Computed values

PtCrF6 in P-1, ferromagnetic (010) planes stacked antiferromagnetically by r²SCAN → total magnetic moment per atom 0.0 μ_B/atom
TiKCs2F6 in Fm-3m, (111)-plane biaxial strain: -2.25% by MS-PBEl → total magnetic moment per atom 0.1 μ_B/atom
Ni2GdP2 in I4/mmm, +1.6% uniaxial strain parallel to [100] by PBEsol → total magnetic moment per atom 1.4 μ_B/atom
ScMnPt4 in F-43m by AM05 → total magnetic moment per atom 0.8 μ_B/atom
CoCaSr2S6 in P21/c, ferromagnetic (001) planes stacked antiferromagnetically by HSEsol → total magnetic moment per atom 0.0 μ_B/atom
Co3CuNi4 in P2/m by r²SCAN → total magnetic moment per atom 1.0 μ_B/atom
AlFe2B2 MAB phase, +3.6% uniaxial strain parallel to [100] by r²SCAN → total magnetic moment per atom 0.6 μ_B/atom; vs measured: AlFe2B2 (Cmmm): net moment = 0.48 μB/atom (at 2 K, by magnetometry, on a single crystal)
stannite SnMnCu2S4 in I-42m by SCAN → total magnetic moment per atom 0.6 μ_B/atom; vs measured: saturation moment per atom = 0.5875 μB (in a saturating field, 1.4 K, vibrating-sample magnetometry)